Compound & Symmetry & Case & Method & Result & observed \\
\hline
CsAsO2 & P3121 & - & HSE & calculated minimum vertical band gap 3.583 eV; hole eff. mass (directional harmonic avg.) 0.781 mₑ & - \\
triclinic C$_{14}$H$_{14}$N$_4$O$_4$ & P$\bar{1}$, #2 & at 0.5 GPa & GW (G0W0 from PBE) & calculated minimum vertical band gap 4.198 eV & - \\
rhombohedral CTl$_4$Cl$_6$O & R3m, #160 & - & HSE & calculated minimum vertical band gap 1.854 eV & - \\
monoclinic ordered HfSSe$_{0.5}$Te$_{0.5}$ & Pm, #6 & - & HSE12s & calculated minimum vertical band gap 0.579 eV & - \\
triclinic C$_4$H$_4$Cl$_2$ & P$\bar{1}$, #2 & at 1.5 GPa & rSCAN & calculated minimum vertical band gap 2.770 eV & - \\
BaCuPSe4 & I-4 & - & r2SCAN0 & calculated minimum vertical band gap 3.459 eV & - \\
hexagonal Bi$_2$Ge$_3$O$_9$ & P6$_3$/m, #176 & -3.6% biaxial strain parallel to (11$\bar{2}$0) & PBEsol+D3 & calculated minimum vertical band gap 2.949 eV & - \\
orthorhombic Li$_2$AuTaSe$_2$S$_2$ & Fmm2, #42 & lattice fixed to that of Li$_2$AgTaSe$_2$S$_2$ & r2SCAN0 & calculated minimum vertical band gap 2.715 eV & - \\
Ta3SBr7 & Cm & -3% uniaxial strain along [010] & HSE12 & calculated minimum vertical band gap 1.952 eV; median optical excitation energy 6.958 eV & - \\
monoclinic C$_{20}$H$_8$S$_2$ & P2$_1$/c, #14 & at 4 GPa & rVV10 & calculated minimum vertical band gap 1.832 eV & - \\
hexagonal SrZnOTe & P6$_3$mc, #186 & - & WC & calculated minimum vertical band gap 1.876 eV & - \\
cubic perovskite NaNbO$_3$ & - & at 4 GPa & r2SCAN+D3(BJ) & calculated minimum vertical band gap 2.936 eV & NaNbO3 (Pbcm) at ambient pressure: smallest direct gap = 4.45 eV (295 K, spectroscopic ellipsometry) \\
tetragonal LiZn$_2$AlO$_4$ & I$\bar{4}$2m, #121 & - & HSE & calculated minimum vertical band gap 4.304 eV & - \\
monoclinic In$_5$AlP$_4$Sb$_2$ & Cm, #8 & +1% strain along the [010] axis, no transverse cell relaxation & r²SCAN & calculated minimum vertical band gap 0.153 eV & - \\
rhombohedral Ga$_4$Al$_2$PSb$_5$ & R3, #146 & - & r2SCANh & calculated minimum vertical band gap 0.783 eV & - \\
rhombohedral Sr$_2$HfPbO$_6$ & R3, #146 & - & QSGW & calculated minimum vertical band gap 5.451 eV & - \\
rhombohedral Pb$_3$MgSe$_4$ & R$\bar{3}$m, #166 & uniaxial [1$\bar{1}$00] strain of -1.5% & HSE & calculated minimum vertical band gap 0.945 eV & - \\
tetragonal AgAlSe$_2$ & P$\bar{4}$m2, #115 & +3% biaxial strain in (001), no Poisson relaxation & HSEsol & calculated minimum vertical band gap 1.496 eV; median optical excitation energy 6.145 eV & unstrained AgAlSe2 (I-42d): band gap = 2.55 eV \\
O1-NiO$_2$ & - & - & PBEsol0 & calculated minimum vertical band gap 3.638 eV & - \\
Be2Pb2SSe3 & P3m1 & - & HSE & calculated minimum vertical band gap 1.315 eV & - \\
triclinic C$_6$H$_{16}$O$_{14}$ & P$\bar{1}$, #2 & - & DSH & calculated minimum vertical band gap 9.614 eV & - \\
AuGaSnSe4 & I-4 & - & GW (G0W0 from HSE06) & calculated minimum vertical band gap 1.579 eV & - \\
AlGaS2Se & Cmc21 & - & HSE06+D3(BJ) & calculated minimum vertical band gap 3.359 eV; median optical excitation energy 7.139 eV & - \\
monoclinic ordered Sn$_{0.5}$Ge$_{0.5}$S$_{0.5}$Te$_{0.5}$ & Pm, #6 & uniaxial [010] strain of +3% & HSE & calculated minimum vertical band gap 0.980 eV; hole eff. mass (directional harmonic avg.) 0.228 mₑ & - \\